Calculated properties

Task: estimate the DFT-PBE result for HfZrSe4 (I-4m2) (+3% uniaxial strain along [001], other dimensions held) (remark: without LO-TO splitting).
Answer: ω_max(Γ) 195 cm-1

Task: estimate the PET-OMat-S (machine-learned potential) result for Mn2Ni5Pt (No. 123) (remark: without LO-TO splitting).
Answer: ω_max(Γ) 275 cm-1

Q: What does DFT-PBEsol give for InAlN2 (I-42d) (+3.6% biaxial strain in the (001) plane, other dimensions held) (remark: without LO-TO splitting)?
A: The ω_max(Γ) is 619 cm-1.

Task: estimate the DFT (LDA) result for AgORb (No. 129) (remark: without LO-TO splitting).
Answer: ω_max(Γ) 600 cm-1

Q: What does DFT-PBE give for ordered Mg0.5Zn0.5O (No. 160) ([11-20] axis strained by +2.4%, remaining dimensions unchanged) (remark: without LO-TO splitting)?
A: The ω_max(Γ) is 514 cm-1.

Q: What does PET-OMat-S (machine-learned potential) give for AlAu2Sn (No. 187) (-1.5% uniaxial strain parallel to [0001]) (remark: without LO-TO splitting)?
A: The ω_max(Γ) is 181 cm-1.

Q: What does DFT-PBE give for paratellurite (O2Te) ((001) plane strained biaxially by -1.6%) (remark: without LO-TO splitting)?
A: The ω_max(Γ) is 729 cm-1.
Experiment gives unstrained O2Te (P43212) a highest zone-centre phonon of 786 cm⁻¹ (single crystal, 85 K, Raman scattering).

Task: estimate the MACE-MPA-0 (machine-learned potential) result for Y2CoTiO6 (P4/mmm) (remark: without LO-TO splitting).
Answer: ω_max(Γ) 678 cm-1

Q: What does DFT-PBEsol give for BBa3O3P (No. 194) ((0001) plane strained biaxially by +1%) (remark: without LO-TO splitting)?
A: The ω_max(Γ) is 1172 cm-1.

Q: What does DFT-PBEsol give for Ta3Si (Pm-3n) (on the lattice of V3Si) (remark: without LO-TO splitting)?
A: The ω_max(Γ) is 436 cm-1.

Task: estimate the DFT-PBE result for 2H-SiC (P63mc) (remark: without LO-TO splitting).
Answer: ω_max(Γ) 816 cm-1
In experiments on SiC (3C (zinc blende), F-43m), the highest zone-centre phonon is 797.5 cm⁻¹ (292 K, FTIR reflectance).

Q: What does DFT-PBE give for rock-salt LiCl (Fm-3m) (remark: without LO-TO splitting)?
A: The ω_max(Γ) is 169 cm-1.
Experimentally, LiCl (Fm-3m) has a highest zone-centre phonon of 201 cm⁻¹ (film, far-infrared transmission).

Task: estimate the PET-MAD-S 1.6 (machine-learned potential) result for a two-dimensional crystal of ordered W0.5Mo0.5Te2 (+1.6% in-plane biaxial strain) (remark: without LO-TO splitting).
Answer: ω_max(Γ) 273 cm-1

Task: estimate the SevenNet-l3i5 (machine-learned potential) result for BaCu3O12Ru4 (No. 204) (remark: without LO-TO splitting).
Answer: ω_max(Γ) 509 cm-1

Q: What does rev-vdW-DF2 give for WC-type NW (remark: without LO-TO splitting)?
A: The ω_max(Γ) is 471 cm-1.

Task: estimate the DFT-PBEsol result for BBr4Na (No. 63) (remark: without LO-TO splitting).
Answer: ω_max(Γ) 595 cm-1

Q: What does PET-OMat-S (machine-learned potential) give for B3Ga2InN6 (No. 156) (remark: without LO-TO splitting)?
A: The ω_max(Γ) is 1210 cm-1.

Task: estimate the SevenNet-0 (machine-learned potential) result for MoRu11 (No. 25) (remark: without LO-TO splitting).
Answer: ω_max(Γ) 240 cm-1

Task: estimate the PET-OMAD-S (machine-learned potential) result for α-MoB2 (P6/mmm) (-3% biaxial strain in the (0001) plane) (remark: without LO-TO splitting).
Answer: ω_max(Γ) 980 cm-1

Q: What does MACE-MPA-0 (machine-learned potential) give for BaCaO6Sn2 (No. 123) (remark: without LO-TO splitting)?
A: The ω_max(Γ) is 746 cm-1.

Q: What does DFT-PBE give for B3InN4 (No. 215) (remark: without LO-TO splitting)?
A: The ω_max(Γ) is 981 cm-1.

Q: What does MACE-MPA-0 (machine-learned potential) give for CuO (No. 131) (shear strain of +4.5% between the [110] and [001] directions) (remark: without LO-TO splitting)?
A: The ω_max(Γ) is 458 cm-1.
In the lab, unstrained CuO (monoclinic (tenorite), C2/c) shows a highest zone-centre phonon of 625 cm⁻¹ (powder, 300 K, Raman spectroscopy).

Task: estimate the DFT-PBE result for gamma-TiH (P42/mmc) (+1.5% biaxial strain in the (001) plane) (remark: without LO-TO splitting).
Answer: ω_max(Γ) 1398 cm-1

Task: estimate the DFT-PBEsol result for ordered Sn0.25Si0.75 (No. 156) (+3.6% uniaxial strain parallel to [1-100]) (remark: without LO-TO splitting).
Answer: ω_max(Γ) 452 cm-1